First-principles data

Q: What does DFT (r2SCAN) give for a neutral Rb interstitial in RbO8 (P4/mmm) (36-atom cell, Rb-rich) (remark: doubtful: it includes the strain energy of another functional's geometry)?
A: The formation energy is -1.87 eV.

Q: What does r2SCAN+D3(BJ) give for Cd incorporated on the In sublattice (Cd_{In}) in ordered In0.4Al0.6P (C2, no. 5) (on 1 of 6 sublattice sites)?
A: The substitutional energy is 1.48 eV.

Q: What does DFT (r2SCAN) give for Ba2YbBiO6 (R-3, no. 148)?
A: The cell parameter a is 6.064 Å and the unit cell dimension c is 14.72 Å.

Task: estimate the DFT (r2SCAN) result for Cd incorporated on the Mg sublattice (Cd_{Mg}) in MgLa2InN (P4/mmm, no. 123) (on 1 of 6 sublattice sites).
Answer: DOS within ~0.4 eV of EF 0.377 states/eV per atom

Q: What does SevenNet-l3i5 (machine-learned potential) give for the (100) surface of Ru2CuAl3 (P4/nmm) (8.5 Å film)?
A: The surface energy σ is 1.80 J m-2.

Q: What does DFT (r2SCAN) give for Sb incorporated on the P sublattice (Sb_{P}) (site 2 of 2) in MgCu2P2O8 (P1, no. 1) (on 1 of 8 sublattice sites)?
A: The computed maximum gap around the Fermi energy is 1.602 eV and the computed energy of the lowest unoccupied state relative to the highest occupied state is 1.164 eV.

Q: What does r2SCAN+SOC give for the (100) surface of Ba2Au5Ga (I4mm) (16.3 Å film) (remark: doubtful)?
A: The DOS within ~0.2 eV of EF is 0.332 states/eV per atom.

Task: estimate the hybrid DFT (HSE06) result for PtGeSe (Pca21, no. 29).
Answer: ρ_calc 10.49 g/cm3, average distance from each atom to its closest neighbor 2.461 Å, cell parameter a 6.023 Å, cell length b 6.076 Å, unit cell dimension c 5.996 Å and avg. distance from Ge to its 4 NNs 2.467 Å
In experiments on PtGeSe (Pca21), the density is 10.52 g/cm³ (orthorhombic, X-ray density) and a = 6.015, b = 6.072, c = 5.992 Å (on the paper's own axes).

Q: What does DFT (r2SCAN) give for CsReF6 (R-3)?
A: The magnetization M is 0.25 μ_B/atom.

Q: What does DFT (r2SCAN) give for MgScPd4Ga2 (R-3m, no. 166)?
A: The cell parameter a is 4.447 Å, the unit cell dimension c is 21.61 Å, the ρ_calc is 8.539 g/cm3, the average distance from each atom to its closest neighbor is 2.686 Å and the shortest interatomic distance is 2.683 Å.

Q: What does HSE12s give for a (110)-oriented TaNb2Mo3 surface (Amm2, no. 38) (d_slab = 7.8 Å)?
A: The computed band gap Eg is 0.00 eV.

Task: estimate the r2SCAN+D3(BJ)-ATM result for Bi incorporated on the Ti sublattice (Bi_{Ti}) in Ti3AuH3 (Pm-3n, no. 223) (on 1 of 12 sublattice sites).
Answer: DOS within ~0.4 eV of EF 0.540 states/eV per atom

Q: What does MACE-MPA-0 (machine-learned potential) give for a (110)-oriented Sr2CaIn2As4 surface (C2/m, no. 12) (d_slab = 8.1 Å)?
A: The surface energy σ is 0.58 J m-2.

Q: What does HSE12+SOC give for a (100)-oriented LaO2 surface (Immm, no. 71) (d_slab = 11.1 Å)?
A: The electron affinity χ is 1.78 eV.

Q: What does r2SCAN+SOC give for a (010)-oriented LaPd8In2 surface (P-1, no. 2) (d_slab = 12.3 Å)?
A: The workfunction is 4.55 eV.

Task: estimate the PET-OMat-S+D3(BJ) (machine-learned potential) result for a sheet of PdCo2Ta4Se12 (C2/m) (2 layers).
Answer: cleavage energy 0.50 J m-2